Computed values

According to DFT-PBEsol, tetragonal Cr5CoGa3 in I4mm, no. 107 has an E_f of -0.07 eV atom⁻¹.

According to r2SCAN+rVV10, tetragonal Be4As2Te in P4_2/nmc, no. 137 has an E_f of -0.23 eV atom⁻¹.

According to DFT-r2SCAN, cubic CaMo2Al20 in Fd-3m, no. 227 has an E_f of -0.17 eV atom⁻¹.

According to DFT-r2SCAN, Y5N4 in C2/m has an E_f of -1.73 eV atom⁻¹.

At the DFT-r2SCAN level, Be4BC2N in R-3m shows an E_f of -0.28 eV atom⁻¹.

At the r2SCAN+rVV10 level, monoclinic AlBSF4 in P2_1, no. 4 shows an E_f of -2.88 eV atom⁻¹.

According to DFT-r2SCAN, orthorhombic FeHf2ZrN5 in Pbam, no. 55 has an E_f of -1.41 eV atom⁻¹.

At the DFT-r2SCAN level, monoclinic K4CdAsP in P2_1/m, no. 11 shows an E_f of -0.51 eV atom⁻¹.

According to DFT-r2SCAN, hexagonal YNi2 in P6_3/mmc, no. 194 has an E_f of -0.34 eV atom⁻¹.

According to DFT-r2SCAN, Pt3AgO in Pmmm has an E_f of -0.11 eV atom⁻¹.

At the DFT-r2SCAN level, monoclinic LaGaMoO6 in P2_1/m, no. 11 shows an E_f of -2.60 eV atom⁻¹.

According to r2SCANh, monoclinic Cs2Au2CdBi2 in C2/m, no. 12 has an E_f of -0.39 eV atom⁻¹.

According to DFT-r2SCAN, Rb2HgSn in Cmcm has an E_f of -0.32 eV atom⁻¹.

According to DFT-r2SCAN, Ba2LaAg2 in Cmcm has an E_f of -0.17 eV atom⁻¹.

According to r2SCAN+rVV10, tetragonal GeS2 in I-4, no. 82 has an E_f of -0.35 eV atom⁻¹. Experimentally, GeS2 (P21/c) has a formation enthalpy of -125 kJ/mol (at 298 K, by fluorine bomb calorimetry).

According to DFT-r2SCAN, double perovskite Ba2ZnMoO6 has an E_f of -2.59 eV atom⁻¹.